First-principles data

compound; space group; case; method; remark; result; expt.
TiSiO4; F-43m; started as I-4; r2SCANh; -; theoretical smallest direct gap 5.718 eV; -
Ge2 Si1; P3m1; +1.5% strain applied along the [11-20] axis; GGA-PBEsol; -; theoretical smallest direct gap 0.302 eV; -
Br6 Pb1 Sn1; P312; -; vdW-DF-C09; without LO-TO splitting; top optical phonon 200 cm-1; -
Ba2CdSnH8; P4mm; -3% biaxial strain in the (001) plane; revPBE+D3; doubtful; density of states within about 0.4 eV of the Fermi level 0.071 states/eV per atom; -
LuGa3; Pm-3m; -; PBEsol+SOC; doubtful; mean Fermi velocity 6.967 10⁵ m/s; -
bismuth disulfide; P6₃/mmc; -; PBE+D3(BJ); -; volume 23.7 Å³/atom; -
silver; Fm-3m; at p = 5 GPa; LDA; -; theoretical band gap 0.00 eV; Ag (Fm-3m) at ambient pressure: band gap = 0 eV (a metal, no gap)
W4Mo3N7; P3m1; -; GGA-PBE; doubtful: it includes the strain energy of another functional's geometry; energy relative to the P-6m2 order with 21% unlike pairs 6.478 meV/atom; -
As1 In2 Sb1; P-4m2; -; vdW-DF-cx; -; bulk modulus 47 GPa; -
Er1 Li1 Se2; R-3m; (0001) in-plane biaxial strain of -1.2%; r²SCAN; -; theoretical band gap 0.75 eV; -
Al1 Ga1 In1 N3; Cc; (100) in-plane biaxial strain of -1.2%; PET-OMAD-S (machine-learned potential); -; "energy relative to the unstrained cell 3.510 meV/atom; mean in-plane stress, positive in tension -3.783 GPa"; -
VPt2Se6; -; sheet; r²SCAN; -; net moment 0.11 μB/atom; -